How well do first-principles methods describe monoclinic libethenite (Cu2(PO4)(OH))?

### Volume
| source | value | notes |
|---|---|---|
| r²SCAN | 11 Å³/atom | calculated |
| r2SCAN+U | 11.04 Å³/atom | calculated |
| experiment | 10.99 Å³/atom | 120 K, diffraction |